Crystal, Symmetry, Theory, Average volume per atom [Å³ per atom], observed
Rb3AuHCl, P21/m, r2SCAN+rVV10, 34.1, -
Cs2FeO4Tl, I-4, r2SCAN+U, 20.3, -
AuC2Nb4Se, P-6m2, DFT-r2SCAN, 14.9, -
Ca2F3H4Rb3, Immm, DFT-r2SCAN, 19.6, -
EuMnOsP2, I-4m2, DFT-r2SCAN, 17.4, -
STeZr, Pm, r2SCAN+rVV10, 25.1, -
Cl3H9N3Rh, P2_1/m, r2SCAN+rVV10, 10.7, "volume = 11.19 Å³/atom (300 K, diffraction)"
AlB2Ti2, P4/mbm, DFT-r2SCAN, 11.1, -